First-principles data

formula	symmetry	case	functional	remark	result	experiment
ReFe$_2$Ni	P4/mmm	pressurized to 2.5 GPa	r²SCAN	-	mean magnitude of the group velocity on the Fermi surface 2.774 10⁵ m/s; spin polarization near the Fermi level 39.96 %; largest atomic spin magnetic moment 2.209 μB	-
Ta$_3$Pt$_4$Cu	Pmmm	using the Ta$_3$Ru$_4$Cu cell parameters	r2SCAN+SOC	-	D(E) averaged from about 0.2 eV below to about 0.2 eV above E$_F$ 0.669 states/eV per atom	-
B$_2$BrI$_5$	Pm	-	rVV10	-	G$_{Hill}$ 5.53 GPa; polycrystalline Young's modulus (Hill) 14.00 GPa; polycrystalline Poisson's ratio ν (Hill average) 0.266	-
Zr$_2$PdSi$_2$	Immm	-	SevenNet-0 (machine-learned potential)	without LO-TO splitting	highest optical phonon frequency at Γ 425 cm-1	-
CuAgCdSnS$_2$Se$_2$	P1	-	r²SCAN	-	E$_{form}$ -0.47 eV per atom	-
Rb$_4$OCl$_2$	I4/mmm	-	SevenNet-l3i5 (machine-learned potential)	-	bulk modulus 16 GPa	-
Ca5SSe4	Immm	-	HSE06	-	calculated E$_g$ 3.03 eV	-
CuZn$_2$InS$_4$	I$\bar{4}$2m	using the CuZn$_2$GaS$_4$ cell parameters	MN15	-	calculated E$_g$ 3.88 eV	-
Mo$_2$WTiSi$_4$	Pmm2	-	r2SCAN+SOC	doubtful: it includes the strain energy of another functional's geometry	E$_{form}$ -0.22 eV per atom	-
zinc-blende InP	F-43m	+2% biaxial strain in the (110) plane, other dimensions held	HSE06	-	calculated E$_g$ 1.04 eV	unstrained InP (F-43m): band gap = 1.41 eV
Fe	Fm$\bar{3}$m	pressurized to 5 GPa	MEAM (force field)	-	atomic volume 11.5 Å³/atom	Fe (Fm-3m) at ambient pressure: volume = 11.58 Å³/atom (diffraction)
Zn5S2Se2Te	R3m	-1.5% biaxial strain in the (10-10) plane	PBEsol	-	lowest q = 0 optical phonon frequency ν$_{opt}$ (minus sign if imaginary) 32.18 cm-1	-
Mg$_3$CdO$_4$	P$\bar{4}$3m	-	SevenNet-0 (machine-learned potential)	-	E$_{form}$ -2.22 eV per atom	-
SrPbBr$_4$	C2/m	-	r2SCAN+rVV10+SOC	-	atomic volume 35.8 Å³/atom	-
KTaF$_6$	Fm$\bar{3}$m	using the RbTaF$_6$ cell parameters	B3PW91	-	calculated direct band gap 8.817 eV	-
BeZn$_4$Se$_3$Te$_2$	Imm2	-1.5% strain applied along the [010] axis	PBEsol	-	atomic volume 23.2 Å³/atom	-
VFeF$_6$	R$\bar{3}$	-	MS-B86bl	doubtful: it includes the strain energy of another functional's geometry	E$_{form}$ -2.47 eV per atom	-
CdZn$_4$O$_5$	R3m	-	HSE06	-	lowest q = 0 optical phonon frequency ν$_{opt}$ (minus sign if imaginary) 42.44 cm-1	-
RbBa$_2$SbO	P4/mmm	using the KBa$_2$SbO cell parameters	MS1	-	calculated E$_g$ 0.56 eV	-
Bi$_7$SbO$_{12}$	P1	-	r2SCAN+D3(BJ)	-	m$_h$* (harmonic average over directions) 1.108 m₀	-
IrPd2Al4	Cmmm	-	PBEsol	-	Debye temperature from elastic wave velocities 410.5 K	-
La$_3$P$_2$S	Immm	-	WC	-	E$_{form}$ -1.88 eV per atom	-
Cd$_3$GeI$_8$	R$\bar{3}$m	under biaxial strain of +1% in the (0001) plane	rVV10	without LO-TO splitting	highest optical phonon frequency at Γ 140 cm-1	-
Ga$_3$BN$_2$P$_2$	P3m1	-	HSE06	-	calculated E$_g$ 0.00 eV	-